Calculated properties

With DFT-PBEsol, we obtain for Te_i^{0} in Hg2Se2Te3Zn3 (Cm) (30-site supercell) a calculated widest gap near the Fermi level of 0.246 eV and a calculated gap between filled and empty levels of 0.246 eV. With DFT-HSE06, we obtain for Se_i^{0} in K2AcBiSe4 (potassium actinium bismuth selenide) (P2/m) (32-site supercell) a calculated widest gap near the Fermi level of 2.352 eV and a calculated gap between filled and empty levels of 2.352 eV. With GW (G0W0@r2SCAN), we obtain for CoCs2FS2 (P-3m1) a calculated widest gap near the Fermi level of 1.721 eV and a calculated gap between filled and empty levels of 1.721 eV. With DFT-HSE06, we obtain for Rh_Al in sodalite-type tetracalcium trialuminate (1 of 12 replaced) (remark: doubtful) a calculated widest gap near the Fermi level of 2.532 eV. Calculations on clinopyroxene FeGe2NaO6 with DD-r2SCANH (remark: not the ground state) yield a calculated widest gap near the Fermi level of 5.095 eV, a calculated gap between filled and empty levels of 5.095 eV and a largest spin moment on one atom of 4.219 μB. Experimentally, it has an ordered moment of 3.857 μB (for Fe, 1.5 K, neutron powder diffraction). With DFT-HSE06, we obtain for a Rb-on-K substitution (next to 6 Bi and 8 K) in K₅AuBi₂ (R3̄m, rhombohedral) (1 out of 20) a calculated widest gap near the Fermi level of 0.804 eV and a calculated gap between filled and empty levels of 0.804 eV. Calculations on Zn_i^{0} in Rb2CaZn2Se4 (rubidium calcium zinc selenide) (C2/m) (36-site supercell) with DFT-HSE06 yield a calculated widest gap near the Fermi level of 1.860 eV and a calculated gap between filled and empty levels of 1.860 eV. Calculations on 6H hexagonal perovskite Ba3O9SrTa2 with DFT-HSE06 yield a calculated widest gap near the Fermi level of 5.816 eV and a calculated gap between filled and empty levels of 5.816 eV. With r2SCAN+D3(BJ)-ATM, we obtain for Te_S in C4HgN4S4Zn (P1) (1 of 8 replaced) a calculated widest gap near the Fermi level of 2.418 eV and a calculated gap between filled and empty levels of 2.418 eV. With DFT-HSE06, we obtain for N_O (site 3 of 3) in SiO2 (silica) (Ama2) (1 of 24 replaced) a calculated widest gap near the Fermi level of 3.442 eV, a calculated gap between filled and empty levels of 3.011 eV, a net spin moment of the cell of 1 μB and a largest spin moment on one atom of 0.615 μB. Experiment gives undoped SiO2 (quartz, P3121) a band gap of 9.0 eV (approximate). With PBEsol0, we obtain for Au_Cu in tetragonal copper cadmium germanium selenide (dopant: Au, 25%) (remark: doubtful: differences from other cells or methods may come from unequal k-meshes, smearings or other settings) a calculated widest gap near the Fermi level of 1.169 eV and a calculated gap between filled and empty levels of 1.169 eV. Measurements on undoped Cu2CdGeSe4 (stannite, I-42m) find a band gap of 1.29 eV (300 K, indirect). Calculations on N_P (site 3 of 3) in As5Ga8P3 (Cm) (1 of 6 replaced) with DFT-HSE06 yield a calculated widest gap near the Fermi level of 0.662 eV and a calculated gap between filled and empty levels of 0.662 eV. Calculations on W_Nb in NbV2Al intermetallic (Fm-3m) (1 of 8 replaced) with DFT-HSE06 (remark: doubtful) yield a calculated widest gap near the Fermi level of 0.858 eV and a calculated gap between filled and empty levels of 0.000 eV. With DFT-HSE06, we obtain for Al4O11SSc4 (P1) (middle pair) a calculated widest gap near the Fermi level of 5.227 eV, a calculated gap between filled and empty levels of 5.227 eV and an interaction energy of the pair (negative for attraction) of -0.725 eV. Calculations on Rb_Ag^{0} in FrRb2Ag3Sb2 (francium rubidium silver antimonide) (R-3m) (32-site supercell) with DFT-HSE06 (remark: doubtful: the cell, or its vacuum, may be too small for this result) yield a calculated widest gap near the Fermi level of 0.665 eV and a calculated gap between filled and empty levels of 0.665 eV. Calculations on AgNa2O4P (I-42m) with DFT-PBEsol yield a calculated widest gap near the Fermi level of 1.564 eV and a calculated gap between filled and empty levels of 1.564 eV. With r2SCAN+rVV10, we obtain for zincblende zinc telluride a calculated widest gap near the Fermi level of 1.753 eV and a calculated gap between filled and empty levels of 1.753 eV. In the lab, it shows a band gap of 2.26 eV (298 K). Calculations on AsIn4PSb2 (I-42m) with DFT-HSE06 yield a calculated widest gap near the Fermi level of 0.222 eV and a calculated gap between filled and empty levels of 0.222 eV. Calculations on Vac_La^{0} in HLaO (R-3m) (24-site supercell) with DFT-r2SCAN yield a calculated widest gap near the Fermi level of 0.959 eV and a calculated gap between filled and empty levels of 0.000 eV. Calculations on Rh_Sb (3-fold site) in AsS2Sb2 (C2/m) (1 of 12 replaced) with HSE06+D3(BJ) yield a calculated widest gap near the Fermi level of 0.845 eV and a calculated gap between filled and empty levels of 0.845 eV. Calculations on Al4As3GaP2 (I-4m2) with DFT-HSE06 yield a calculated widest gap near the Fermi level of 2.137 eV and a calculated gap between filled and empty levels of 2.137 eV. Calculations on Sb_P^{0} (site 4 of 4) in Ga5P4Sb (Cm) (30-site supercell) with DFT-HSE06 yield a calculated widest gap near the Fermi level of 0.618 eV and a calculated gap between filled and empty levels of 0.618 eV. With DSH, we obtain for Al_Ga in orthorhombic perovskite lanthanum gallate (dopant: Al, 25%) a calculated widest gap near the Fermi level of 6.841 eV and a calculated gap between filled and empty levels of 6.841 eV. In experiments on undoped LaGaO3 (orthorhombic perovskite, Pnma), the band gap is 4.4 eV. Calculations on Ag2HgS2SnTe2 (C2) with LC-ωPBE yield a calculated widest gap near the Fermi level of 5.099 eV and a calculated gap between filled and empty levels of 5.099 eV.